First-principles data

Crystal; Symmetry; System; Theory; Remark; Calculated energy band gap [eV]; experimental value
Sr2CaO3; No. 164; -; DFT-HSE06; -; 4.8; -
ScAuGe; F-43m; on the lattice of ScAuSn; DFT-HSE06; -; 0.4; -
MgCd2Zn3Te6; No. 25; -; DFT (LDA); -; 1.0; -
zinc blende magnesium selenide; -; +1.2% biaxial strain in the (111) plane; DFT-HSE06; -; 3.5; unstrained MgSe (zincblende, F-43m): band gap 4.0 eV
MoN2F4; No. 2; +1.6% uniaxial strain along [100], other dimensions held; DFT (LDA); -; 0.0; -
scheelite-type scandium orthovanadate; -; +0.75% biaxial strain in the (001) plane; DFT (LDA); -; 2.3; unstrained ScVO4 (I41/amd): optical gap 3.49 eV (77 K, lowest band of the luminescence excitation spectrum)
ordered In0.4Sc0.6N; No. 160; on the lattice of Ga2Sc3N5; DFT-HSE06; -; 2.9; -
AuLi4; No. 139; -; DFT-HSE06; -; 0.0; -
Na2LiRhCl6; R3; +1.6% uniaxial strain along [0001]; DFT-HSE06; -; 3.7; -
LiB (lithium monoboride); No. 194; on the lattice of IrB; r2SCAN+SOC; -; 0.0; -
Hg2PbSSe2; P3m1; -; DFT-HSE06; -; 0.7; -
ScGaAlN3; No. 44; -3% biaxial strain in the (001) plane; TASK; -; 2.3; -
MgAuAl; No. 216; -; BEEF-vdW; -; 0.0; -
Ga3B2P3Sb2; No. 160; -; DFT-HSE06; -; 0.0; -
ordered CdGe0.5Sn1.5Se3; No. 12; -; HISS; -; 0.0; -
spinel cadmium indium oxide; -; -0.5% uniaxial strain along [001]; PBE0; -; 3.2; -
ordered Mg0.5Zn0.5Se0.75S0.25; No. 5; -; GW (G₀W₀@r2SCAN); -; 3.7; -
IrPt3Rh4; R-3m; at 3 GPa; optB88-vdW; -; 0.0; -
NaAgF6; No. 148; +2% uniaxial strain along [1-100]; GW (G₀W₀@HSE06); -; 6.1; -
ordered GaP0.4As0.4Sb0.2; No. 160; at 3 GPa; r2SCANh; -; 0.8; -
Cu7Si; No. 225; -0.5% uniaxial strain along [110]; DFT-HSE06; -; 0.0; -
Hf8Fe3Ni; P422; -; HSEsol; -; 0.0; -
chalcopyrite ZnGeSb2; -; -1.5% biaxial strain in the (001) plane; r2SCAN+SOC; -; 0.0; -
PbZrO3 (lead zirconium oxide); No. 167; -; DFT-HSE06; doubtful: two programs disagree under PBEsol; 3.8; -